First-principles data

At the DFT (LDA) level, (Ca, Si)-codoped w-AlN with Ca on 12.5% and Si on 12.5% of cation sites (fully relaxed Al36Ca6Si6N48 supercell, one special quasi-random structure) (remark: not checked against measurements) shows a lattice constant a of 3.147 Å and a lattice constant c of 5.010 Å.

At the DFT-r2SCAN level, Ru3LuB2 (space group P6/mmm, #191) shows a lattice constant a of 5.442 Å and a lattice constant c of 3.006 Å. Measurements on it find a = 5.454 Å (hexagonal CeCo3B2 type).

According to DFT (LDA), layered hexagonal (held flat) Ga0.75Sc0.25N with In on 2.08% of the cation sites (stress-free, one quasi-random Ga35Sc12InN48 cell) (remark: not checked against measurements) has a lattice constant a of 3.396 Å and a lattice constant c of 4.532 Å.

At the DFT-r2SCAN level, B3 (zinc blende) Al0.75Sc0.25N substitutionally doped with 2.08 cation% Mg and 2.08 anion% O (fully relaxed Al35Sc12MgN47O supercell, one special quasi-random structure) (remark: not checked against measurements) shows a lattice constant a of 4.500 Å.

At the DFT-r2SCAN level, polar orthorhombic (Pca21) HfO2 with Sr on 3.12% of the cation sites and compensating vacancies on 1.56% of the O sites ((111) film at -1% biaxial strain, one quasi-random Hf31SrO63 cell) (remark: not checked against measurements) shows a lattice constant a of 5.235 Å, a lattice constant b of 5.017 Å and a lattice constant c of 5.066 Å.

According to DFT-r2SCAN, Heusler AlTiCu2 has a lattice constant a of 5.9806 Å. When it is measured, a = 6.024 Å (diffraction).

According to DFT-PBEsol, rock-salt Al0.75Sc0.25N with 12.5% Si substitution and 4.17% compensating cation vacancies (both per cation site) (fully relaxed Al28Sc12Si6N48 supercell, one special quasi-random structure) (remark: not checked against measurements) has a lattice constant a of 4.159 Å.

At the DFT-r2SCAN level, LaMg2Cu9 (space group P63/mmc) shows a lattice constant a of 5.035 Å and a lattice constant c of 16.095 Å. Measurements on it find a = 5.073 Å (TbCu9Mg2 type).

According to DFT (LDA), rock salt GaN with Zr on 6.25% of the cation sites and compensating vacancies on 2.08% of the cation sites (stress-free, one quasi-random Ga44Zr3N48 cell) (remark: not checked against measurements) has a lattice constant a of 4.214 Å.

According to r2SCAN+rVV10, w-GaN:La with La at 8.33% of cation sites ((0001) film, -2% biaxial strain, one Ga44La4N48 SQS) (remark: not checked against measurements) has a lattice constant a of 3.183 Å and a lattice constant c of 5.316 Å.

At the DFT-PBEsol level, Si-substituted Al0.67Sc0.33N in the zinc blende structure, 18.8% of cation sites, charge-balanced by empty cation sites (6.25% of cation sites) (fully relaxed Al20Sc16Si9N48 supercell, one special quasi-random structure) (remark: not checked against measurements) shows a lattice constant a of 4.493 Å.

At the DFT (LDA) level, (Mg, Si)-codoped w-Al0.67Sc0.33N with Mg on 4.17% and Si on 4.17% of cation sites (fully relaxed Al28Sc16Si2Mg2N48 supercell, one special quasi-random structure) (remark: not checked against measurements) shows a lattice constant a of 3.246 Å and a lattice constant c of 4.934 Å.

According to DFT-PBEsol, SrO (rock salt) (stress-free, space group Fm-3m, pseudocubic axes a ≤ b ≤ c) has a lattice constant a of 5.125 Å, a lattice constant b of 5.125 Å, a lattice constant c of 5.125 Å and a volume per formula unit of 33.66 Å³.

According to r2SCAN+rVV10, bulk CsCl-type CoAl (at zero stress) (remark: not checked against measurements) has a lattice constant a of 2.817 Å.

According to DFT (LDA), polar orthorhombic ZrO2 (space group 29) with cation-site Ga at 12.5% and compensating O vacancies on 3.12% of the O sublattice (fully relaxed Zr28Ga4O62 supercell, one special quasi-random structure) (remark: not checked against measurements; the polar phase is strongly distorted) has a lattice constant a of 5.191 Å, a lattice constant b of 5.002 Å and a lattice constant c of 5.030 Å.

At the DFT (LDA) level, h-BN-like GaN with 16.7% Sc substitution on the cation sublattice, layers constrained to be planar (wz (0001) in-plane lattice, ε_∥ = +1%, 1 SQS, Ga40Sc8N48) (remark: not checked against measurements) shows a lattice constant a of 3.240 Å and a lattice constant c of 4.801 Å.